{"compound": "Au4AgSn3", "space_group": "Pmm2", "method": "r2SCAN", "cell volume per atom [Å3/atom]": 22.2}
{"compound": "PtSi", "space_group": "Pm-3m", "method": "TM", "cell volume per atom [Å3/atom]": 14.0, "experiment": "PtSi (Pnma): volume 14.79 Å³/atom (diffraction)"}
{"compound": "Cd₃Ir₂Ag", "space_group": "P4/mmm, tetragonal", "method": "HSE06", "bulk modulus B0 [GPa]": 129}
{"compound": "ScZr4Zn", "space_group": "Cmmm", "method": "PBEsol", "bulk modulus B0 [GPa]": 87}
{"compound": "Nb4Se7S", "space_group": "P3m1", "method": "r²SCAN+D3(BJ)", "crystal density [g cm⁻³]": 6.119, "average nearest-neighbor distance [Å]": 2.555, "a-axis length [Å]": 6.940, "unit cell dimension c [Å]": 6.224, "average distance between Se and its 3 nearest neighbours [Å]": 2.600, "average distance between S and its 3 nearest neighbours [Å]": 2.468}
{"compound": "KTlPb2Br6", "space_group": "R3", "method": "DD-r²SCANH", "calculated energy band gap [eV]": 4.10}
{"compound": "ordered In₀.₄Al₀.₆As₀.₆Sb₀.₄", "space_group": "R3m, rhombohedral", "method": "HSE06", "remark": "without LO-TO splitting", "highest-frequency Γ mode without LO–TO splitting [1/cm]": 359}
{"compound": "Zr₂PdSb₃", "space_group": "P4̄m2, tetragonal", "system": "+3% biaxial strain in the (001) plane, other dimensions held", "method": "HSE06", "remark": "without LO-TO splitting", "highest-frequency Γ mode without LO–TO splitting [1/cm]": 174}
{"compound": "sodium tellurate(VI) (Na₂TeO₄)", "space_group": "I4̄2m, tetragonal", "method": "r²SCAN+D3(BJ)-ATM", "lowest ω_opt(Γ) (< 0 if imaginary) [1/cm]": 119.9, "one-third of the trace of the high-frequency dielectric tensor": 2.281, "long-wavelength index of refraction (isotropic average)": 1.510, "birefringence n∥ − n⊥ relative to the optic axis": 0.007}
{"compound": "ordered In₀.₅Al₀.₅P₀.₅As₀.₅", "space_group": "P3m1, trigonal", "method": "PBEsol", "calculated lowest direct band-gap energy E_dir [eV]": 1.166}
{"compound": "ordered Ge₀.₅Si₀.₅O₂", "space_group": "Cmmm, orthorhombic", "method": "PBEsol", "cell volume per atom [Å3/atom]": 8.6}
{"compound": "ScAu", "space_group": "P4/nmm, tetragonal", "method": "r²SCAN-L", "cell volume per atom [Å3/atom]": 20.5, "experiment": "ScAu (Pm-3m): volume 19.14 Å³/atom (diffraction)"}
{"compound": "CsPbInCl₆", "space_group": "P312, trigonal", "method": "AM05", "Hill-averaged shear modulus GH [GPa]": 3.98, "Young's modulus (Voigt–Reuss–Hill average) [GPa]": 10.70, "stiffness matrix element C11 [GPa]": 22.57, "stiffness matrix element C12 [GPa]": 14.82, "stiffness matrix element C13 [GPa]": 7.23}
{"compound": "Pt₂AgAu", "space_group": "P2/m, monoclinic", "system": "+1% biaxial strain in the (001) plane", "method": "PBEsol", "cell volume per atom [Å3/atom]": 15.9}
{"compound": "EuCoGe3", "space_group": "I4mm", "method": "PBEsol", "calculated energy band gap [eV]": 0.00}
{"compound": "ordered SrS₀.₂₅Se₀.₇₅", "space_group": "R3̄m, rhombohedral", "method": "r²SCAN+D3(BJ)", "cell volume per atom [Å3/atom]": 29.5}
{"compound": "Pd₂MgCu₃", "space_group": "P4/mmm, tetragonal", "method": "PET-OMAD-S (machine-learned potential)", "formation energy [eV/atom]": -0.14}
{"compound": "ScGa₃Al₂N₆", "space_group": "P4̄m2, tetragonal", "method": "PBEsol", "stiffness matrix element C33 [GPa]": 253.4, "stiffness matrix element C44 [GPa]": 85.00, "Poisson's ratio (Voigt–Reuss–Hill average)": 0.313, "speed of sound (longitudinal, polycrystalline) [km s⁻¹]": 7.811, "shear sound speed (polycrystalline) [km s⁻¹]": 4.079, "Debye temperature derived from elastic moduli [K]": 601.6}
{"compound": "La₃YIn₄S₁₂", "space_group": "Pm, monoclinic", "method": "PBEsol", "cell volume per atom [Å3/atom]": 22.4}
{"compound": "MgTl2Se4", "space_group": "P-42m", "method": "PET-OMAD-S (machine-learned potential)", "lowest ω_opt(Γ) (< 0 if imaginary) [1/cm]": 38.35, "orientation-averaged phonon thermal conductivity at 300 K [W/mK]": 2.486, "lattice thermal conductivity perpendicular to the c axis at 300 K [W/mK]": 2.860, "κL,c(300 K) [W/mK]": 1.736, "directionally averaged lattice thermal conductivity at 300 K without isotope scattering [W/mK]": 2.509}
{"compound": "ErWO₄", "space_group": "Cmmm, orthorhombic", "method": "HSE06", "cell volume per atom [Å3/atom]": 12.8}
{"compound": "Cu3ScAl2O6", "space_group": "C2/m", "method": "r2SCAN", "average electron effective mass [mₑ]": 0.70}
{"compound": "Rb₂LuSbTe₄", "space_group": "P2/m, monoclinic", "method": "PBEsol", "bulk modulus B0 [GPa]": 30}
{"compound": "CsCl₂", "space_group": "C2/m, monoclinic", "method": "r2SCAN", "cell volume per atom [Å3/atom]": 39.5}
{"compound": "indium orthophosphate (InPO₄)", "space_group": "Cmmm, orthorhombic", "system": "+1.8% shear strain between [010] and [100]", "method": "r2SCAN", "calculated lowest direct band-gap energy E_dir [eV]": 1.839}
{"compound": "SnPb₃STeSe₂", "space_group": "Pmm2, orthorhombic", "system": "-1% uniaxial strain along [100]", "method": "r2SCAN", "longest Se bond length in the first coordination shell [Å]": 3.338, "average transverse strain [%]": 0.319}
{"compound": "Ag₂SnTe₃", "space_group": "Imm2, orthorhombic", "method": "PET-OMat-S (machine-learned potential)", "remark": "without LO-TO splitting", "highest-frequency Γ mode without LO–TO splitting [1/cm]": 174}
{"compound": "ordered In₀.₆Al₀.₄P", "space_group": "I4̄m2, tetragonal", "system": "+2% biaxial strain in the (001) plane", "method": "PBEsol", "remark": "doubtful", "one-third of the trace of the high-frequency dielectric tensor": 10.07, "long-wavelength index of refraction (isotropic average)": 3.173}
{"compound": "LiZrSe₂", "space_group": "P3̄m1, trigonal", "system": "-1.5% uniaxial strain along [0001]", "method": "PBEsol", "remark": "without LO-TO splitting", "highest-frequency Γ mode without LO–TO splitting [1/cm]": 346}
{"compound": "CuAl2-type Ta₂Ni", "system": "-2% biaxial strain in the (100) plane", "method": "HSE06", "calculated energy band gap [eV]": 0.00, "experiment": "unstrained Ta2Ni (C16, I4/mcm): band gap 0 eV (a metal, no gap)"}
{"compound": "Ti₂InSb₃", "space_group": "P4̄m2, tetragonal", "method": "r2SCAN", "N(E) within ~0.2 eV of EF [states/eV per atom]": 0.519, "ħω_p (directional average) [eV]": 3.370, "bare in-plane plasma frequency ωp,ab [eV]": 3.918, "Drude ħω_p (c-axis component) [eV]": 1.838, "direction-averaged resistivity scaling figure of merit (ρ0λ) [10⁻¹⁶ Ω m²]": 20.79, "in-plane ρ0 × λ (⊥ c) [10⁻¹⁶ Ω m²]": 15.51}
{"compound": "ZrPt₂Zn", "space_group": "P4/mmm, tetragonal", "method": "HSE06", "lowest ω_opt(Γ) (< 0 if imaginary) [1/cm]": 68.25}